PET-MAD-S 1.6 (machine-learned potential) run on potassium hexafluoronickelate(IV) (K2NiF6) in Fm-3m, cubic finished: cell volume per atom = 14.5 A^3/atom
DFT (PBE) run on PtSeTe in P3m1, trigonal finished: cell volume per atom = 23.3 A^3/atom
DFT (PBEsol) run on Na2O6IBr in P2_1, monoclinic finished: cell volume per atom = 15.3 A^3/atom
DFT-LDA run on YScCu2 in P4/mmm finished: cell volume per atom = 17.6 A^3/atom
DFT-LDA run on Co3IrC in Pm-3m (remark: doubtful) finished: cell volume per atom = 10.0 A^3/atom
DFT (PBEsol) run on ordered In0.5Al0.5N in Cm, monoclinic finished: cell volume per atom = 12.8 A^3/atom
DFT (PBE) run on Sc2CSe in P3m1, trigonal finished: cell volume per atom = 21.4 A^3/atom
PET-OMat-S (machine-learned potential) run on cobalt nickel silicide (CoNiSi4) in R-3m, rhombohedral finished: cell volume per atom = 13.0 A^3/atom
SevenNet-0 (machine-learned potential) run on corundum-type indium oxide in R-3c, rhombohedral finished: cell volume per atom = 13.3 A^3/atom; vs experiment: volume 12.61 Å³/atom (diffraction)
DFT (PBEsol) run on sodium sulfide (Na2S) in Pnma, orthorhombic finished: cell volume per atom = 20.9 A^3/atom; vs experiment: Na2S (Fm-3m): volume 23.39 Å³/atom (diffraction)
MACE-MPA-0 (machine-learned potential) run on Na4Zn4SiCSe2 in I4mm, tetragonal finished: cell volume per atom = 20.6 A^3/atom
DFT (PBE) run on rock salt lithium chloride in Fm-3m, cubic finished: cell volume per atom = 17.0 A^3/atom; vs experiment: volume 17.00 Å³/atom (diffraction)